MgAu2Ga (P63/mmc); WC; D(E) averaged from about 0.2 eV below to about 0.2 eV above EF 0.222 states/eV per atom
Ni2Co3Fe3 (#99), in the unit cell of Fe3Co3Pt2; GGA-PBEsol; D(E) averaged from about 0.2 eV below to about 0.2 eV above EF 1.105 states/eV per atom; spin polarization P close to the Fermi level -72.64 %; largest single-site spin moment (m_max) 2.830 Bohr magnetons; magnetocrystalline anisotropy energy (positive for an easy axis) 0.111 meV per atom; magnetocrystalline anisotropy energy density (positive for an easy axis) 1.478 MJ/m³; orbital moment m_orb of the most strongly magnetic element 0.067 Bohr magnetons
Co2Ag3Ti3 (#166); r²SCAN (remark: doubtful: a missing or small moment may come from starting with too little spin, or none); D(E) averaged from about 0.2 eV below to about 0.2 eV above EF 1.071 states/eV per atom
AlGa3Au2Ca2 (#8), +3.6% axial strain along [100] at fixed cross-section; optB88-vdW; D(E) averaged from about 0.2 eV below to about 0.2 eV above EF 0.299 states/eV per atom
CoMnGe (#107); WC; D(E) averaged from about 0.2 eV below to about 0.2 eV above EF 0.754 states/eV per atom; mean Fermi velocity ⟨vF⟩ 2.735 10⁵ m/s; spin polarization P close to the Fermi level -17.17 %; largest single-site spin moment (m_max) 2.119 Bohr magnetons; vs experiment: CoMnGe (hexagonal Ni2In-type, P63/mmc): ordered moment 2.4 μB (for Mn, NMR)
MnFe2Ni (P4/mmm), +1.6% biaxial strain in the (001) plane; vdW-DF-cx (remark: doubtful); D(E) averaged from about 0.2 eV below to about 0.2 eV above EF 1.078 states/eV per atom; mean Fermi velocity ⟨vF⟩ 3.009 10⁵ m/s; spin polarization P close to the Fermi level 10.43 %; largest single-site spin moment (m_max) 1.877 Bohr magnetons
Al2Ag3La (#191); HSE; D(E) averaged from about 0.2 eV below to about 0.2 eV above EF 0.473 states/eV per atom
Au3In2 (R-3m); rSCAN; D(E) averaged from about 0.2 eV below to about 0.2 eV above EF 0.320 states/eV per atom